Computed values

Task: estimate the PBEsol+U result for MnHgBr2 (C2/m) (at the lattice parameters of MnHgCl2).
Answer: largest atomic spin magnetic moment 4.673 Bohr magnetons

Task: estimate the DFT-HSE06 result for AgNiF4 (P21/c) (↑↓↑↓ spin order).
Answer: largest atomic spin magnetic moment 1.719 Bohr magnetons

Q: What does DFT-r2SCAN give for CoS2O7 (P-1)?
A: The largest atomic spin magnetic moment is 2.741 Bohr magnetons.

Q: What does DFT-HSE06 give for CdLa2MnO6 (R3) (R3 atomic arrangement with 57% mixed pairs)?
A: The largest atomic spin magnetic moment is 2.775 Bohr magnetons and the relative energy vs. R-3 ordering is 61.69 meV/atom.

Task: estimate the PBEsol+SOC result for Cs3MnO4 (I-42m).
Answer: largest atomic spin magnetic moment 1.573 Bohr magnetons and maximum absolute m_orb over all atomic sites 0.035 Bohr magnetons

Task: estimate the DFT-HSE06 result for AlMnSb2O8 (Cmmm).
Answer: largest atomic spin magnetic moment 3.792 Bohr magnetons

Q: What does HSEsol give for ScMnCl5 (C2/c) (↑↓↑↓ spin order)?
A: The largest atomic spin magnetic moment is 4.274 Bohr magnetons and the energy relative to the solution from a ferromagnetic initial guess is -2.124 meV per Mn atom.

Q: What does LDA+SOC give for nickel orthogermanate (Fd-3m) (under uniaxial strain of -1.5% in the [110] direction)?
A: The largest atomic spin magnetic moment is 1.513 Bohr magnetons and the maximum absolute m_orb over all atomic sites is 0.172 Bohr magnetons.
In the lab, unstrained Ni2GeO4 (cubic, Fd-3m) shows an ordered moment of 2.2 μB (for Ni, 4.2 K).

Task: estimate the DFT-r2SCAN result for InCrFCl2 (P4/mmm) (magnetic ordering: 120° spiral).
Answer: largest atomic spin magnetic moment 3.082 Bohr magnetons and ΔE relative to the FM-initialised state 2.515 meV per Cr atom

Task: estimate the PBEsol+SOC result for Ti2Ag2CoCuAl2 (P-4m2) (remark: doubtful).
Answer: largest atomic spin magnetic moment 0.387 Bohr magnetons

Task: estimate the HSE12s result for Ti2ReSe2Te4 (P3m1).
Answer: largest atomic spin magnetic moment 0.964 Bohr magnetons

Task: estimate the DFT-PBEsol result for Mg2MnN3 (P-1) (under uniaxial strain of -3% in the [001] direction).
Answer: largest atomic spin magnetic moment 0.934 Bohr magnetons, strain energy per atom 3.383 meV/atom and axial stress under uniaxial loading (tensile positive) -3.400 GPa

Task: estimate the DFT-HSE06 result for C6H18Cr2N12 (R-3) (under 2 GPa pressure).
Answer: largest atomic spin magnetic moment 2.717 Bohr magnetons

Q: What does DFT-HSE06 give for Ta2MnSe4 (C2/m) (collinear up-up-down state)?
A: The largest atomic spin magnetic moment is 4.355 Bohr magnetons.

Task: estimate the r²SCAN+rVV10 result for Mo2VSe2Te4 (P3m1) (-1% biaxial strain in the (0001) plane).
Answer: largest atomic spin magnetic moment 1.235 Bohr magnetons, strain energy per atom 2.554 meV/atom and mean in-plane stress σ∥ (positive = tensile) -1.633 GPa

Q: What does LAK give for manganese monosulfide (Cmc21)?
A: The largest atomic spin magnetic moment is 4.217 Bohr magnetons.
Experimentally, MnS (α, Fm-3m) has an ordered moment of 5 μB (for Mn, 4.2 K).

Task: estimate the r²SCAN+rVV10 result for ordered CrSeCl0.5I0.5 (Pmm2).
Answer: largest atomic spin magnetic moment 3.153 Bohr magnetons

Task: estimate the DFT-HSE06 result for Sr2CuCrO3S (Pmmn) (spins up-down-up-down).
Answer: largest atomic spin magnetic moment 2.765 Bohr magnetons and ΔE relative to the FM-initialised state -0.922 meV per Cr atom

Task: estimate the DFT-HSE06 result for manganese monotelluride (I-4m2).
Answer: largest atomic spin magnetic moment 4.587 Bohr magnetons
As measured, MnTe (P63/mmc) has an ordered moment of 4.35 μB (single crystal, for Mn, single-crystal neutron diffraction at 90 K).

Q: What does DFT-HSE06 give for Ca2Cr2O5 (P4/mmm) (at the lattice parameters of Ca2Ti2O5)?
A: The largest atomic spin magnetic moment is 2.452 Bohr magnetons.

Task: estimate the TASK result for BaMnOsO6 (P-31c).
Answer: largest atomic spin magnetic moment 3.087 Bohr magnetons

Task: estimate the DFT-HSE06 result for PbVF6 (R-3) (at the lattice parameters of PbMoF6).
Answer: largest atomic spin magnetic moment 0.964 Bohr magnetons

Q: What does PBEsol+SOC give for BeMnS2 (I-42d)?
A: The largest atomic spin magnetic moment is 4.061 Bohr magnetons and the maximum absolute m_orb over all atomic sites is 0.005 Bohr magnetons.

Q: What does DFT-HSE06 give for Ti2Si2O7 (C2/m) (at the lattice parameters of Sc2Si2O7)?
A: The largest atomic spin magnetic moment is 0.907 Bohr magnetons.